Calculated properties

Q: What does optB86b-vdW give for AlB2-type zirconium boride in P6/mmm, hexagonal (+0.5% biaxial strain in the (10-10) plane)?
A: The calculated bandgap is 0.00 eV.

Task: estimate the HSE06 result for InAl2As3 in I-4m2 (on the lattice of GaAl2As3).
Answer: calculated bandgap 1.98 eV

Q: What does GW (G0W0 from PBE) give for aluminum trihydride in R-3c, rhombohedral (at 5 GPa)?
A: The calculated bandgap is 4.70 eV.
When AlH3 (R-3c) at ambient pressure is measured, the optical gap is 3.72 eV (powder, UV-vis diffuse reflectance absorption edge).

Task: estimate the GW (G0W0 from PBE) result for β-carborundum.
Answer: calculated bandgap 2.22 eV
Measurements on it find a band gap of 2.36 eV (3C, 298 K).